DFT results

crystal; space group; case; theory; remark; result; measured
TiAg3Al8; C222, orthorhombic; -; PBE; -; DOS within ~0.4 eV of EF 0.430 states/eV per atom; -
Mn2PtGa; Pmmm, orthorhombic; -; TPSS; -; "DOS within ~0.4 eV of EF 0.714 states/eV per atom; max. atomic spin moment ms 3.170 μB"; -
Sn2GeMgO4; -; 2D form, +1.6% uniaxial strain along a shortest lattice vector; PBE; -; average electron effective mass 1.69 m0; -
Cs4WSeO6; P3, trigonal; -; PET-MAD-S 1.6 (machine-learned potential); -; lowest Γ-point phonon frequency excluding acoustic modes (imaginary reported as negative) 32.73 cm⁻¹; -
rock-salt strontium sulfide; -; -; r²SCAN; -; "unit-cell edge length a 6.043 Å; mass per unit volume 3.602 g cm⁻³; mean nearest-neighbour distance 3.022 Å; distance from sulfur to the closest atom in its first coordination shell 3.022 Å; distance from S to its farthest first-shell neighbor 3.022 Å"; a = 6.02 Å, density 3.643 g/cm³
ordered HfS0.5Se0.75Te0.75; P3m1, trigonal; -2% uniaxial strain along [1-100]; PBE+D3(BJ); -; "unit-cell edge length a 3.691 Å; lattice parameter c 25.05 Å; mass per unit volume 7.760 g cm⁻³; mean nearest-neighbour distance 2.659 Å; distance from hafnium to the closest atom in its first coordination shell 2.516 Å; distance from Hf to its farthest first-shell neighbor 2.879 Å"; -
B2 MnPd; Pm-3m, cubic; -; r²SCAN; "not the ground state; without LO-TO splitting"; top zone-centre optical mode 205 cm⁻¹; -
rock-salt silver chloride; Fm-3m, cubic; +3% uniaxial strain along [001]; r²SCAN; -; "strain energy per atom 2.174 meV/atom; uniaxial tensile stress (negative in compression) 1.054 GPa"; -
silver antimony telluride (AgSbTe2); P42/mmc, tetragonal; -; r²SCAN; -; "DOS within ~0.4 eV of EF 0.431 states/eV per atom; ΔE relative to P4/mmm 96.25 meV/atom"; -
In6N5P; P3m1, trigonal; -; PET-OMat-S (machine-learned potential); -; cell volume per atom 18 A^3/atom; -
ordered WSe1.25Te0.75; Cm, monoclinic; +0.8% biaxial strain in the (100) plane; PET-OMAD-S+D3(BJ) (machine-learned potential); -; "strain energy per atom 1.745 meV/atom; average in-plane normal stress (+ tensile, − compressive) 1.707 GPa"; -
GaTaSe4; Cmmm, orthorhombic; -; vdW-DF; doubtful: it includes the strain energy of another functional's geometry; heat of formation -0.4 eV atom⁻¹; -
ordered Sn0.5Ge0.5Se0.5Te0.5; R3m, rhombohedral; -; LDA; without LO-TO splitting; top zone-centre optical mode 173 cm⁻¹; -
SnSi11; Cm, monoclinic; -; GFN1-xTB (tight binding); without LO-TO splitting; top zone-centre optical mode 494 cm⁻¹; -
Ag8Sb3As; P4mm; -; PBEsol; -; heat of formation 0.1 eV atom⁻¹; -
ordered Sn0.5Ge0.5Pb3; P-42m, tetragonal; +1.5% biaxial strain in the (001) plane, other dimensions held; r²SCAN; -; "DOS within ~0.2 eV of EF 0.236 states/eV per atom; strain energy per atom 3.850 meV/atom; average in-plane normal stress (+ tensile, − compressive) 1.008 GPa"; -
Fe5Co2Pd2Ni; Amm2, orthorhombic; +2% uniaxial strain along [100]; PBEsol; -; "unit-cell edge length a 2.740 Å; lattice constant b 4.114 Å; lattice parameter c 21.25 Å; mass per unit volume 9.267 g cm⁻³; mean nearest-neighbour distance 2.430 Å; distance from cobalt to the closest atom in its first coordination shell 2.336 Å"; -
marcasite-type osmium diantimonide; -; +2% uniaxial strain along [100]; PET-OMat-S (machine-learned potential); -; "strain energy per atom 4.894 meV/atom; uniaxial tensile stress (negative in compression) 3.578 GPa"; -
Co2NiCu; Imm2, orthorhombic; +3.6% shear strain between [100] and [010]; vdW-DF-cx; -; calculated energy gap 0.0 eV; -
HgZnSeTe; Pmm2; -; PET-OMAD-S (machine-learned potential); -; lowest Γ-point phonon frequency excluding acoustic modes (imaginary reported as negative) 29.66 cm⁻¹; -
SnCS4; C2/m, monoclinic; -; PBEsol; doubtful; average electron effective mass 0.69 m0; -
KSrHfBiO6; F-43m, cubic; +2.25% biaxial strain in the (001) plane; PET-OMAD-S (machine-learned potential); -; cell volume per atom 15 A^3/atom; -
NaCl-type tin monosulfide; -; -; LDA; -; cell volume per atom 23 A^3/atom; volume 24.39 Å³/atom (diffraction)
In3Cu5O4; C2/m, monoclinic; -; PBE; -; "unit-cell edge length a 7.936 Å; lattice constant b 5.965 Å; lattice parameter c 9.110 Å; mass per unit volume 5.671 g cm⁻³; mean nearest-neighbour distance 2.002 Å; conventional-cell β 99.60 degrees"; -